Simulation summary

LuCo3B2 (space group P6/mmm) by r2SCAN+D4 -> net magnetic moment μ 0.05 μB/atom
Pb₂V₂O₅(SeO₃)₂ (space group #2) by r2SCAN+rVV10 -> volume per atom 13.8 Å³ per atom [experiment: volume 14.04 Å³/atom (293 K, diffraction)]
Mo5Ge3 (space group P63/mcm) by HSE06 hybrid DFT -> local spin moment on Mo 0.50 μB
double perovskite barium magnesium tungstate by r2SCANh -> electronic dielectric constant 4.06
MAX-phase Ti₂GeC by DFT (PBEsol) -> K0 169 GPa [experiment: bulk modulus 211 GPa (298 K, compression)]
hexagonal lanthanum sesquioxide (space group #164) by HSE06 hybrid DFT -> a 3.920 angstrom, c-axis length 6.138 angstrom [experiment: a = 3.938, c = 6.136 Å (P-3m1, 298 K)]
EuRu4Sb12 (space group Im-3) by HSE06+D3 -> ΔHf -0.50 eV atom⁻¹
calcite-type magnesium carbonate by rVV10, Reuss's bound, as under hydrostatic pressure -> K0 109 GPa [experiment: bulk modulus 112 GPa (calcite type, acoustic measurement)]
fluorite-type SrCl2 (space group Fm-3m) by RPBE -> second-order elastic constant C33 59.3 GPa, second-order elastic constant C44 6.2 GPa, second-order elastic constant C66 6.2 GPa [experiment: C44 9.45 GPa (fluorite, single crystal, 300 K, ultrasonic)]
ferberite (ferrous tungstate) by BEEF-vdW -> calculated smallest direct band-gap energy Eg,dir 0.10 eV
ZrSnS₃ (space group #62) by HSE06 hybrid DFT -> calculated smallest direct band-gap energy Eg,dir 1.72 eV [experiment: band gap 1.21 eV (powder, optical measurement)]
CsBi₃Se₅ (space group #62) by HSE06, corrected for spin-orbit coupling -> calculated smallest direct band-gap energy Eg,dir 1.03 eV
Pb₄(BO₃)₂(SO₄) (space group #14) by LAK -> ΔHf -1.88 eV atom⁻¹
CeIn₃ (space group #221) by rev-vdW-DF2 -> local spin moment on Ce 0.81 μB [experiment: ordered moment 0.48 μB (for Ce, neutron diffraction)]
rocksalt muriate of potash by r2SCAN0 -> calculated smallest direct band-gap energy Eg,dir 7.57 eV [experiment: band gap 8.5 eV]
Tl₂TeI₆ (space group #14) by LAK -> calculated smallest direct band-gap energy Eg,dir 1.94 eV [experiment: optical gap 1.47 eV (optical)]
magnesium aluminium oxide spinel by PET-OMAD, harmonic, on a structure that the potential relaxed and DFT didn't (remark: without LO-TO splitting) -> highest Γ-point phonon frequency 736 cm⁻¹ [experiment: highest zone-centre phonon 768 cm⁻¹ (cubic spinel, single crystal, confocal Raman)]
Mn₂Mo₃O₈ (space group #186) by MS2 -> a 5.776 angstrom, c-axis length 10.218 angstrom [experiment: a = 5.795 Å (Zn2Mo3O8 type, hexagonal)]
3R-copper aluminum dioxide by BLYP -> electronic dielectric constant 5.25 [experiment: electronic permittivity 3.6 (single crystal, along c, refractive index from interference fringes)]
copper(II) metaarsenite (space group #135) by PBE0 -> calculated energy band gap 4.20 eV
marcasite-type iron diselenide by LAK -> calculated energy band gap 0.00 eV [experiment: band gap 0.9 eV]
orthorhombic potassium tetrathioantimonate by revPBE+D3 -> calculated smallest direct band-gap energy Eg,dir 2.25 eV
cerussite (lead(II) carbonate) by r2SCAN+D3 -> ΔHf -1.51 eV atom⁻¹ [experiment: formation enthalpy -167.2 kcal/mol, or -1.45 eV/atom (cerussite)]
monoclinic nickel tungsten oxide by revTPSS -> local spin moment on Ni 1.54 μB [experiment: ordered moment 2.25 μB (for Ni, by neutron diffraction, on a single crystal)]
Cs2KMnF6 (space group Fm-3m) by r2SCAN meta-GGA -> crystal cohesive energy 4.10 eV atom⁻¹
spinel zinc iron oxide (space group #227) by PET-OMat, Reuss's bound at 300 K, on a structure that the potential relaxed and DFT didn't -> K0 151 GPa [experiment: bulk modulus 174.8 GPa (franklinite, adiabatic, ultrasonic)]
rocksalt europium sulphide by optB88-vdW -> net magnetic moment μ 3.48 μB/atom [experiment: saturation moment per atom 3.44 μB (NaCl type, 0 K)]
delafossite palladium cobalt oxide by B3LYP -> orientation-averaged shear modulus G 101 GPa, polycrystalline Young's modulus E 261 GPa, Poisson's ratio (polycrystalline average) 0.293, second-order elastic constant C11 332 GPa, second-order elastic constant C12 120 GPa, second-order elastic constant C13 114 GPa
orthorhombic LuFeO₃, at the r2SCAN+U geometry by r2SCAN with its own U and V -> local spin moment on Fe 4.00 μB [experiment: LuFeO3 (P63cm): ordered moment 2.84 μB (for Fe, at 6 K, by neutron diffraction, on a bulk sol-gel sample)]
Ba₃Dy₂P₄S₁₆ (space group #60) by MS2 -> volume per atom 25.3 Å³ per atom [experiment: volume 24.72 Å³/atom (293 K, diffraction)]
rocksalt lanthanum monosulphide (space group #225) by vdW-DF2 -> TO phonon frequency at Γ 232 cm⁻¹
TmPO4 (space group I41/amd) by AM05 -> K0 152 GPa [experiment: bulk modulus 135 GPa (zircon, high-pressure powder XRD)]